CaLu2HfO6 (R3)
functional: HSE06
theoretical direct gap E_g^dir: 6.18 eV

iodine (P41212, #92)
functional: PBE
theoretical direct gap E_g^dir: 1.31 eV
measured: I (Cmce): band gap = 1.3 eV

Sn6SiO8 (P63mc)
functional: r2SCAN
theoretical direct gap E_g^dir: 2.09 eV

zinc sulfate (I-42m, #121)
functional: HSE06
theoretical direct gap E_g^dir: 6.98 eV

Sr3I6Br2 (C2/m)
functional: HSE06
theoretical direct gap E_g^dir: 3.05 eV
density: 2.79 g cm⁻³
decomposition energy ΔE_d (compound minus competing phases): 20 meV per atom

Cu2ZnB2S5 (C2221, #20)
functional: PBE
theoretical direct gap E_g^dir: 2.08 eV

NOCl3 (P21/m, #11)
functional: HSE06
theoretical direct gap E_g^dir: 2.96 eV

KAsSe2 (Cc, #9)
functional: HSE06
theoretical direct gap E_g^dir: 2.42 eV

Sr2C2S (P4/nmm)
functional: HSE06
theoretical direct gap E_g^dir: 3.57 eV

CsRuSe2 (Fddd, #70)
functional: r2SCAN
theoretical direct gap E_g^dir: 0.46 eV

In(OH)2F·H2O (P-1, #2)
functional: HSE06
theoretical direct gap E_g^dir: 5.45 eV

nickel orthotellurate (Cc, #9)
functional: r2SCAN+U
theoretical direct gap E_g^dir: 2.18 eV
measured: Ni3TeO6 (R3): band gap = 2.6 eV (single crystal, optical transmittance)

ilmenite NaSbO3 (R-3)
functional: HSE06
theoretical direct gap E_g^dir: 4.93 eV
measured: band gap = 3.6 eV (ilmenite)

Cs2GeI6 (Fm-3m, #225)
functional: HSE06
theoretical direct gap E_g^dir: 0.60 eV
density: 4.47 g cm⁻³
decomposition energy ΔE_d (compound minus competing phases): 70 meV per atom

NaTaN2 (R-3m, #166)
functional: r2SCANh
theoretical direct gap E_g^dir: 2.85 eV
theoretical electronic band gap E_g with SOC included: 2.19 eV
density: 8.14 g cm⁻³
decomposition energy ΔE_d (compound minus competing phases): -168 meV per atom

KLuO2 (R-3m)
functional: HSE06
theoretical direct gap E_g^dir: 5.38 eV
density: 6.65 g cm⁻³

Rb3Na2Gd5O10 (P-1)
functional: HSE06
theoretical direct gap E_g^dir: 4.87 eV

Ru3Sb2TeS3 (Pc, #7)
functional: PBE
theoretical direct gap E_g^dir: 0.36 eV

LiAlH4 (P-42c)
functional: r2SCAN
theoretical direct gap E_g^dir: 5.37 eV

Li2CaMgN2 (I-42d, #122)
functional: HSE06
theoretical direct gap E_g^dir: 3.43 eV

lithium pertechnetate (Fd-3m, #227)
functional: HSE06
theoretical direct gap E_g^dir: 4.67 eV

Al3RhO6 (R-3)
functional: HSE06
theoretical direct gap E_g^dir: 4.48 eV

RbSn (P42/nnm, #134)
functional: HSE06
theoretical direct gap E_g^dir: 0.98 eV

CsCl-type TlI (Pm-3m)
functional: HSE06
theoretical direct gap E_g^dir: 2.67 eV
measured: TlI (Cmcm): band gap = 2.79 eV

Fe2OCl4 (Cm)
functional: r2SCAN+U+rVV10
theoretical direct gap E_g^dir: 2.33 eV

K3Ag3As2 (R-3m)
functional: HSE06
theoretical direct gap E_g^dir: 1.82 eV
density: 4.30 g cm⁻³
decomposition energy ΔE_d (compound minus competing phases): -62 meV per atom

Mn(OH)3·H2O (Pc, #7)
functional: r2SCAN+rVV10
theoretical direct gap E_g^dir: 1.54 eV

CaYV2O6 (P21)
functional: r2SCAN+U
theoretical direct gap E_g^dir: 0.72 eV

La2ZnO2Cl4 (P-4m2, #115)
functional: r2SCAN+rVV10
theoretical direct gap E_g^dir: 3.47 eV

barium monoferrite (Cmc21, #36)
functional: r2SCAN
theoretical direct gap E_g^dir: 2.72 eV

BeSiP2 (I-42d)
functional: HSE06
theoretical direct gap E_g^dir: 1.85 eV
density: 2.48 g cm⁻³

HfMoO4(TeO3) (P1, #1)
functional: HSE06
theoretical direct gap E_g^dir: 4.88 eV